First-principles data

Compound & Space group & System & Method & Calculated band gap [eV] & observed \\
\hline
MgMnSeS & Pna2$_1$ & - & hybrid DFT (HSE06) & 3.69 & - \\
MgAl2SiP4 & I-4 & - & DFT (r2SCAN) & 1.67 & - \\
SrTa$_4$O$_{11}$ & P6$_3$22 & start: r²SCAN & GW (G0W0 from r2SCAN) & 5.42 & - \\
cubic aluminum arsenide & - & - & hybrid DFT (HSE06) & 2.09 & band gap = 2.2 eV (0 K) \\
MgTiO(PO4)F & P212121 & - & hybrid DFT (HSE06) & 4.60 & - \\
YAB (yttrium aluminum borate) & R32 & - & hybrid DFT (HSE06) & 7.37 & optical gap = 7.29 eV (vacuum-ultraviolet transmission cutoff) \\
Na$_2$TiWO$_6$ & P$\bar{1}$ & - & hybrid DFT (HSE06) & 5.29 & - \\
ScRu$_3$C & Pm$\bar{3}$m & - & DFT (PBEsol) & 0.00 & - \\
CaGa$_2$I$_4$ & Cmmm & - & DD-RSH-CAM with spin-orbit coupling & 2.12 & - \\
GeSiCl4 & Amm2 & - & evGW0 & 3.99 & - \\
PbTi(BO$_3$)$_2$ & R$\bar{3}$ & - & hybrid DFT (HSE06) & 4.09 & - \\
La$_3$O$_3$(BO$_3$) & Cmc2$_1$ & - & hybrid DFT (HSE06) & 3.83 & - \\
SrPtAs$_2$ & Cmcm & - & hybrid DFT (HSE06) & 0.00 & - \\
KCO$_3$ (potassium peroxydicarbonate) & P$\bar{1}$ & - & hybrid DFT (HSE06) & 6.53 & - \\
AuBrCl2 & C2/m & - & rev-vdW-DF2 & 0.68 & - \\
Li5PaO5 & C2/m & - & DD-r2SCANH with spin-orbit coupling & 6.07 & - \\
tetragonal yttrium pyrogermanate & - & - & hybrid DFT (HSE06) & 5.86 & - \\
RbGeBrF$_3$ & Cm & - & hybrid DFT (HSE06) & 4.11 & - \\
BeIBr & Pmm2 & - & r2SCAN+rVV10 & 2.96 & - \\
ZnBe2(BO3)2 & P-1 & - & hybrid DFT (HSE06) & 7.03 & - \\
HgGa$_3$ & R$\bar{3}$m & - & r2SCAN+rVV10 & 0.00 & - \\
BeF$_2$ (beryllium fluoride) & I$\bar{4}$3m & - & DD-RSH-CAM & 16.50 & - \\
SrMgHF$_3$ & Cmc2$_1$ & - & DFT (r2SCAN) & 6.07 & - \\
CsAgPdCl6 & F-43m & - & hybrid DFT (HSE06) & 1.14 & - \\
HfTi$_2$Sb & Cmcm & - & DFT (r2SCAN) & 0.00 & - \\
Pb$_2$BiO$_2$ & C2/m & - & hybrid DFT (HSE06) & 0.95 & - \\
MoP$_2$H & R$\bar{3}$m & - & hybrid DFT (HSE06) & 1.07 & - \\
MgTcP & P4/nmm & - & DFT (r2SCAN) & 0.00 & - \\
BaCrS2Br & P4/mmm & - & hybrid DFT (HSE06) & 0.00 & - \\
Na$_3$HTe & Pm$\bar{3}$m & - & hybrid DFT (HSE06) & 3.53 & - \\
CsSnCl3 & P63/mmc & - & hybrid DFT (HSE06) & 3.05 & CsSnCl3 (phase not stated): optical gap = 2.88 eV (optical transmission) \\
chalcopyrite copper gallium selenide & - & - & hybrid DFT (HSE06) & 1.34 & band gap = 1.6 eV \\